DFT results

RhRuGe3(102) [P-4c2, tetragonal] / r2SCAN / surface energy: 0.82 J/m2
CO4SF2 [P4_2cm, tetragonal] / r²SCAN+rVV10 / density: 2.19 g/cm³ / energy above competing phases: 12 meV/atom / cohesive energy: 4.55 eV/atom
Pt2In3 [P3m1], (01-13) surface / r2SCAN / surface energy: 0.83 J/m2
Zr2CCl [R-3m] / r²SCAN+rVV10 / magnetic moment: 0.00 μB/atom
CaAg2SiSe4 [I222] / r²SCAN+rVV10 / bulk modulus: 44 GPa
CsNi14Al8P2 [P4/mmm] / r2SCAN / magnetic moment: 0.00 μB/atom
Cs4Ge4Ta2O15 [R-3m] / r2SCAN / formation energy: -2.25 eV/atom
HfY2CaSe6 [C2/m, monoclinic] / G0W0 with spin-orbit coupling / theoretical band gap: 2.48 eV
HfGe2N4 [P-3m1, trigonal] / r2SCAN / formation energy: -0.67 eV/atom
Ba7CuAl17Se32 [P1] / HSE06 / theoretical band gap with spin-orbit coupling: 2.78 eV
Sn4In7Zn4MoSb15Br(011) [P1, triclinic] / r²SCAN+rVV10 / surface energy: 0.59 J/m2
PdMn [P4/mmm, tetragonal], no spin / r2SCAN / density: 10.13 g/cm³ / cohesive energy: 3.05 eV/atom / states at Fermi level: 1.589 per eV per atom
ZnY2Se4 spinel / HSE06 / theoretical band gap: 1.06 eV
Nb9Rb4O16 [Cm, monoclinic] / r2SCAN / bulk modulus: 121 GPa
Al5Ti2Ge(112) [P-4m2, tetragonal] / r2SCAN / surface energy: 1.50 J/m2
HfTiO4 [C2/m] / r2SCAN / bulk modulus: 179 GPa [experiment: HfTiO4 (columbite-type (alpha-PbO2), disordered cations, Pbcn): bulk modulus = 147 GPa (ceramic, 300 K, high-pressure x-ray diffraction)]